## ordered CaS₀.₅Se₀.₅ (#187)
PBEsol+D3(BJ) results
volume: 28.1 Å³/atom

## Sn5Ge2Si3 (R3m), -1.5% uniaxial strain along [0001]
GFN1-xTB (tight binding) results
volume: 27.7 Å³/atom

## ordered Hf₀.₂₅Ti₀.₇₅Si (#31), ordered Pmn21 structure with 20% unlike-atom pairs
GGA-PBE results
volume: 15.5 Å³/atom

## Y₂MnTiO₆ (#123)
MACE-MPA-0 (machine-learned potential) results
volume: 11.9 Å³/atom

## HfW₂CN₂ (#156)
GGA-PBEsol results
volume: 10.6 Å³/atom

## ordered Rb₀.₅K₀.₅CaF₃ (#225), under uniaxial strain of +1% in the [001] direction
GGA-PBE results
volume: 18.3 Å³/atom

## Ru11Rh (Amm2), -2.4% biaxial strain in the (010) plane
GFN1-xTB (tight binding) results
volume: 13.6 Å³/atom

## CoZnO₂ (#1)
rigid-ion Morse (force field) results
volume: 11.8 Å³/atom

## wolframite-type scandium tantalate (#13)
MACE-MPA-0+D3(BJ) (machine-learned potential) results
volume: 11.8 Å³/atom

## cubic germanium telluride
PET-OMat-S (machine-learned potential) results
volume: 27.0 Å³/atom
observed: volume = 26.81 Å³/atom (diffraction)

## fluorite titanium dioxide (#225)
MACE-MPA-0 (machine-learned potential) results
volume: 9.4 Å³/atom
observed: TiO2 (P42/mnm): volume = 10.40 Å³/atom (diffraction)

## SnSi₂Ge₃ (#119), +1% (001) biaxial strain
GFN1-xTB (tight binding) results
volume: 24.7 Å³/atom